Computed values

1. spinel Lu2CdS4: HSE06 calculated least direct gap 2.14 eV, calculated band gap with spin-orbit coupling 2.09 eV; vs lab value: band gap 2.5 eV (powder, 300 K, optical)
2. BaCoO2 (space group P3121): HSE06 calculated least direct gap 2.57 eV
3. TbAu6Zn6 (space group Immm), neutral V_{Zn}, Zn-rich: r²SCAN formation energy 0.7 eV
4. Sc2MoO6 (space group P321): DD-RSH-CAM with spin-orbit coupling calculated excess of the least direct gap over the band gap by DD-RSH-CAM 0.13 eV
5. Cu2HgSnTe2Se2(100) slab (space group C2): RPBE (remark: relaxed again to a volume 10% larger than its try's) adsorption energy of H by RPBE 0.75 eV
6. ordered ZnTe0.5Se0.5 (space group P-4m2): r2SCAN+rVV10 elongation of the equilibrium shape 1, flatness of the equilibrium shape 1.01, share of the equilibrium shape on its main form of face 67 %, mean surface energy of the equilibrium shape 0.46 J/m², formation energy of a 5 nm particle -0.560 eV per atom, sphericity of the equilibrium shape 0.91
7. Hf7MoO16 (space group P1): r²SCAN formation energy -3.5 eV/atom
8. GdRhTe (space group F-43m): r²SCAN volume 23 Å³/atom
9. SiC6P2H18Cl4(100) slab (space group P21/c): r2SCAN+rVV10 ionization energy 6.3 eV
10. TlCu6S4 (space group I4/mmm): r²SCAN formation energy -0.3 eV/atom
11. rutile TaO2 (space group P42/mnm): RPA on RPBE's orbitals, for r2SCAN's lowest face surface energy by the RPA 1.34 J/m²
12. ZrFe6Ge6 (space group P6/mmm): r²SCAN bulk modulus 144 GPa
13. InAsTe3 (space group P3m1): r2SCAN+rVV10 formation energy -0.2 eV/atom
14. güggenite (Cu2MgO3), (001)-oriented surface: r²SCAN surface energy 0.8 J/m2
15. InPF6 (space group R-3m): r²SCAN density 3.59 g/cm³, energy above competing phases 34 meV/atom, cohesive energy 4.01 eV/atom
16. L21 LaAg2In: r²SCAN shear modulus 21 GPa, Young's modulus 56 GPa
17. tetragonal CrB (space group I41/amd): PBEsol volume 8 Å³/atom; vs lab value: CrB (Cmcm): volume 8.55 Å³/atom (diffraction)
18. CaF2(010) slab (space group Pnma): r²SCAN surface energy 0.7 J/m2; vs lab value: CaF2 (Fm-3m): surface energy 0.45 J/m² (experimental)
19. Pb2Mn2CrO9 (space group P-1): r2SCAN+U shear modulus 34 GPa, Young's modulus 88 GPa
20. Zr2N(101) slab (space group P42/mnm): RPA, on RPBE's structures adsorption energy of CO in the RPA -2.10 eV
21. KNaAg2GeS4 (space group F222): HSE06 calculated least direct gap 2.54 eV, calculated band gap with spin-orbit coupling 2.53 eV
22. Li6Si2O7 (space group P-421m): HSE06 calculated band gap 6.7 eV
23. Fe5Ni7 (space group P4/mmm): r²SCAN largest atomic moment 3.14 μB, magnetisation 1.70 T, size of the spin polarisation at Fermi level 48 %, lead of parallel spins over the best other order 45 meV per magnetic atom
24. Ag2MgSiS4 (space group Pc): an optimally tuned hybrid (PBE-based, with a spin-orbit correction) calculated excess of the least direct gap over the band gap, by the optimally tuned hybrid 0.11 eV